Calculated properties

With PBEsol, we obtain for monoclinic Sr2CoN2O8 in #12 a largest single-site spin moment (m_max) of 0.926 μB. Calculations on monoclinic GeAsS3 in #12 with evGW0@r2SCAN yield an onset of the high-absorption region (α ≥ 10/μm) of 2.933 eV, a R at 589 nm of 28.00 %, a n at 589 nm of 3.248, a n at 193 nm of 1.829 and an optical extinction coefficient at a wavelength of 193 nm of 1.995. In the lab, GeAsS3 (amorphous) shows a refractive index of 2.393 (film, at 632.8 nm, before light exposure). With r2SCAN+D4, we obtain for triclinic C8H10N14O4 in #2 (+2% biaxial strain in the (001) plane, other dimensions held) (remark: doubtful) an electron effective mass m* of 4.40 m₀. Calculations on KS in P63/mmc (started as NiAs type) with rSCAN (remark: doubtful: it includes the strain energy of another functional's geometry) yield a total-energy difference E − E_P-62m of 617.0 meV/atom. With SevenNet-0 (machine-learned potential), we obtain for hexagonal CuZnAs in #186 an atomic volume of 18.3 Å3/atom. With r²SCAN, we obtain for tetragonal Hf4MoCN4 in #107 a ρ of 12.75 g/cm3, an average distance from each atom to its closest neighbor of 2.218 Å, an a of 3.176 Å, a lattice parameter c of 22.67 Å and a mean bond length between the Mo site and its 6 nearest neighbours of 2.255 Å. Calculations on rhombohedral CaMnF6 in #148 with OFR2 yield a formation energy from the elements of -3.01 eV per atom. With MACE-MPA-0 (machine-learned potential), we obtain for trigonal CsGeO6Br in #149 a B0 of 45 GPa. Calculations on stibnite (Sb2S3) (-1.5% biaxial strain in the (100) plane) with rev-vdW-DF2 yield a calculated bandgap of 1.17 eV. Experimentally, unstrained Sb2S3 (Pnma) has a band gap of 1.7 eV (0 K). With HSE06, we obtain for rhombohedral BiFeO3 in R3c (+5.4% shear strain between [1-100] and [11-20]) an average distance from each atom to its closest neighbor of 1.996 Å, a minimum distance from Fe to its nearest neighbors of 1.935 Å and a distance from iron to the furthest atom in its first coordination sphere of 2.194 Å. Calculations on trigonal Sn3Se2Te in #164 (started as P-3m1) with r2SCAN+rVV10 yield an atomic volume of 28.5 Å3/atom. With HSE06+D3, we obtain for trigonal Ga7AlTe2Se6 in #156 (at 2 GPa) a calculated smallest direct gap of 1.603 eV. Calculations on tetragonal Ag4Zn5Al in #123 with MACE-MPA-0 (machine-learned potential) yield a formation energy from the elements of -0.03 eV per atom. With PBEsol, we obtain for tetragonal Hf2ReRh in #123 a softest optical mode frequency at q = 0 (negative if unstable) of 91.52 cm-1. With PET-OMat-S (machine-learned potential), we obtain for V5Mo4 in P-3m1 a B0 of 211 GPa. Calculations on rhombohedral Zn2HfSiO6 in #146 with r²SCAN yield an electron effective mass m* of 0.38 m₀. Calculations on cubic Sr3MgO in #221 with r²SCAN yield a formation energy from the elements of -1.17 eV per atom. With MACE-MPA-0 (machine-learned potential), we obtain for rhombohedral Cd3MgS2Te2 in #160 an arithmetic mean of the Voigt and Reuss shear moduli of 14.36 GPa, a Young's modulus (Voigt–Reuss–Hill average) of 38.59 GPa, a C11 of 63.89 GPa, a C12 of 30.19 GPa, a C13 of 27.70 GPa and a C33 of 72.41 GPa. Calculations on monoclinic Pd3TaTeSe7 in #6 (+2.4% uniaxial strain along [001]) with HSE06+D3(BJ) yield an atomic volume of 20.5 Å3/atom. Calculations on TaSe2 in R-3m (+1.6% biaxial strain in the (0001) plane) with r2SCAN+D3(BJ) yield an electronic density of states near the Fermi level (within about 0.2 eV) of 0.589 states/eV per atom, an average Fermi velocity of 4.676 10⁵ m/s, a ΔE vs. the undeformed cell of 5.529 meV/atom and a ⟨σ∥⟩ (tension positive) of 2.410 GPa. With PBEsol, we obtain for rutile SnO2 in P42/mnm (remark: doubtful: two programs disagree under PBEsol) a calculated bandgap of 0.88 eV. Experimentally, it has a band gap of 3.5 eV (approximate). With r²SCAN, we obtain for Sr3V2O8 in R-3m (+0.75% uniaxial strain along [1-100]) a ΔE vs. the undeformed cell of 0.182 meV/atom and a uniaxial stress σ (positive in tension) of 0.701 GPa. Calculations on monoclinic Mg2CrTaN4 in #10 with BEEF-vdW yield a largest single-site spin moment (m_max) of 2.500 μB. Calculations on monoclinic ordered Cd0.6Zn0.4Te in #8 (-0.8% biaxial strain in the (100) plane) with HSE06 (remark: doubtful: the k-mesh, or the interpolation on it, may be too coarse) yield a calculated bandgap of 1.72 eV. Experiment gives Cd0.6Zn0.4Te (alloy, F-43m) a band gap of 1.84 eV (film, 4.5 K, exciton photoluminescence plus binding energy). With HSE06, we obtain for B2 PbTe an electronic density of states near the Fermi level (within about 0.2 eV) of 0.411 states/eV per atom and an average Fermi velocity of 6.869 10⁵ m/s. With PBEsol+DMFT, we obtain for hexagonal LaNiAs in #194 a calculated bandgap of 0.00 eV. With DD-PBE0, we obtain for tetragonal Ca3GeO5 in #140 a calculated smallest direct gap of 5.385 eV. Calculations on tetragonal Fe6PtPdNi2 in #99 (-4.5% biaxial strain in the (001) plane, other dimensions held) with PBEsol yield an electronic density of states near the Fermi level (within about 0.2 eV) of 0.860 states/eV per atom, a spin polarization near the Fermi level of -3.92 %, a largest single-site spin moment (m_max) of 2.641 μB, a ΔE vs. the undeformed cell of 48.51 meV/atom and a ⟨σ∥⟩ (tension positive) of -15.57 GPa. With LDA, we obtain for trigonal NiCu10Al3 in #156 (at 8 GPa) (remark: doubtful) an electronic density of states near the Fermi level (within about 0.4 eV) of 0.393 states/eV per atom. With r²SCAN, we obtain for rhombohedral PbMgSSe in #160 (at 6 GPa) (remark: doubtful: the gap is so narrow that the bands may be crossed or inverted) a calculated bandgap of 0.04 eV. Calculations on B20 MnGe with rMS-RPBEl (remark: doubtful: it includes the strain energy of another functional's geometry) yield a formation energy from the elements of -0.17 eV per atom. With r²SCAN, we obtain for monoclinic Cs2Ag2ZrSe4 in #5 a formation energy from the elements of -1.06 eV per atom.